Computed values

When WNi6In (P4/mmm, tetragonal) is calculated with DFT (r2SCAN), the ρ(300 K) is 49.1 μΩ·cm.

We ran DFT (r2SCAN) on CaBiS2Br (C2/m, monoclinic) and found that its ε(0) is 19.8.

When Rb2SrO2 (P-3m1, trigonal) is calculated with PBEsol+D3 (remark: doubtful: it relaxed to a cell whose proportions differ from the given one's by over 8%), the formation energy per atom is -1.90 eV per atom.

Measurements on WIr3 (P63/mmc) find a volume of 14.35 Å³/atom (diffraction). When D019 WIr3 (P6_3/mmc, hexagonal) is calculated with PET-OMat-S (machine-learned potential), the atomic volume is 14.7 Å³ per atom.

When LaYGeMoO8 (I-4, tetragonal) is calculated with DFT-PBEsol (remark: doubtful), the effective mass of electrons is 2.60 m0.

We ran SCAN+rVV10 on Ba2NbSnO6 (Fm-3m, cubic) and found that its formation energy per atom is -2.83 eV per atom.

We ran PET-OMAD-S (machine-learned potential) on W2N (P6_3/mmc, hexagonal) (under biaxial strain of +1.6% in the (0001) plane) and found that its lowest q = 0 optical phonon frequency ν_opt (minus sign if imaginary) is 92.78 cm-1.

We ran DFT-PBEsol on Cu3Zn2Sb (P-3m1, trigonal) and found that its formation energy per atom is 0.08 eV per atom.

We ran r2SCAN+D3(BJ) on Sr2SI2 (P-3m1, trigonal) and found that its lowest q = 0 optical phonon frequency ν_opt (minus sign if imaginary) is 46.48 cm-1.

We ran HISS on La2Rh2AlSi (P4mm, tetragonal) and found that its D(E) averaged from about 0.2 eV below to about 0.2 eV above EF is 0.354 states/eV per atom, its VRH shear modulus G is 45.95 GPa, its Hill Young's modulus EH is 112.2 GPa, its elastic modulus C11 is 179.6 GPa, its elastic modulus C12 is 61.64 GPa and its elastic modulus C13 is 37.08 GPa.

When Pt2Ni3 (R-3m, rhombohedral) is calculated with HISS, the magnetic moment is 0.81 μB/atom.

We ran DFT (r2SCAN) on Au2GeS3 (Cmc2_1, orthorhombic) and found that its directionally averaged hole effective mass (harmonic mean) is 0.678 m0.